PBEsol gives Zn2Ni3As (R-3m, No. 166) (remark: without LO-TO splitting) a top optical phonon of 416 cm⁻¹.

MACE-MPA-0 (machine-learned potential) gives W2Nb2GeSi7 (P4mm, No. 99) (remark: without LO-TO splitting) a top optical phonon of 387 cm⁻¹.

PBEsol predicts that ZnGa2SiN4 (I-42m, No. 121) (lattice fixed to that of ZnGa2GeN4) (remark: without LO-TO splitting) has a top optical phonon of 747 cm⁻¹.

r2SCAN gives BaGeAs2O8 (C2/m, No. 12) (-3% biaxial strain in (001), no Poisson relaxation) (remark: without LO-TO splitting) a top optical phonon of 960 cm⁻¹.

PBEsol predicts that δ-Pd2Al3 (P-3m1, No. 164) (remark: without LO-TO splitting) has a top optical phonon of 339 cm⁻¹.

r2SCAN gives L12 AlCu3 (remark: without LO-TO splitting) a top optical phonon of 304 cm⁻¹.

PBEsol predicts that AlB4N5 (Imm2, No. 44) (-1% equibiaxial strain in (001)) (remark: without LO-TO splitting) has a top optical phonon of 1151 cm⁻¹.

HSE06 predicts that iron platinum (P4/mmm, No. 123) (lattice fixed to that of TaPt) (remark: without LO-TO splitting) has a top optical phonon of 149 cm⁻¹.

PBEsol predicts that half-Heusler ZrRuTe (uniaxially strained by +1.6% along [111]) (remark: without LO-TO splitting) has a top optical phonon of 214 cm⁻¹.

PBEsol gives Al4NPAs2 (P-42m, No. 111) (remark: without LO-TO splitting) a top optical phonon of 502 cm⁻¹.

r2SCAN gives calcium oxide (-1% equibiaxial strain in (111)) (remark: without LO-TO splitting) a top optical phonon of 303 cm⁻¹. As measured, unstrained CaO (Fm-3m) has a highest zone-centre phonon of 311 cm⁻¹.

PBEsol gives wurtzite boron phosphide (uniaxially strained by -1.2% along [0001]) (remark: without LO-TO splitting) a top optical phonon of 816 cm⁻¹. As measured, unstrained BP (zinc blende, F-43m) has a highest zone-centre phonon of 794 cm⁻¹ (300 K, Raman scattering).

r2SCAN gives NiCu3In2 (P-3m1, No. 164) (+2.4% biaxial strain in (10-10), no Poisson relaxation) (remark: without LO-TO splitting) a top optical phonon of 185 cm⁻¹.

WC gives NbMo5 (Cmmm, No. 65) (remark: without LO-TO splitting) a top optical phonon of 273 cm⁻¹.

r2SCAN predicts that Ag2HgSnSTe3 (Cm, No. 8) (at 4 gigapascals) (remark: without LO-TO splitting) has a top optical phonon of 334 cm⁻¹.

PBEsol gives CrNi3Zn2 (P4/mmm, No. 123) (lattice fixed to that of MoNi3Zn2) (remark: without LO-TO splitting) a top optical phonon of 259 cm⁻¹.